Calculated properties

DFT (PBEsol) gives Rh4Co6NiRu (space group P-1, No. 2) a mean bond length at the Ru site for 12-fold coordination of 2.600 Å.
r2SCAN+rVV10 gives W on the Ta site (W_{Ta}) in CaTaNO2 (space group I4/mcm, No. 140) (1 out of 8) (remark: doubtful: the moment doesn't fit the electron count, so bands are partly filled on this k-mesh) a calculated max. energy gap near EF of 1.028 eV and a calculated energy gap between occupied and unoccupied states of 0.000 eV. When undoped CaTaNO2 (orthorhombic perovskite, Pnma) is measured, the band gap is 2.4 eV (powder, diffuse reflectance).
hybrid DFT (HSE06) predicts that Ta6Nb5 (100) (space group C2/m, No. 12) (film 5.9 angstroms in thickness) has a mean density of states in a window of roughly ±0.2 eV centred on EF of 0.886 states/eV per atom.
SCAN gives SnCd2HgSe4 (space group I-4, No. 82) (remark: doubtful: it includes the strain energy of another functional's geometry) a ΔHf of -0.39 eV per atom.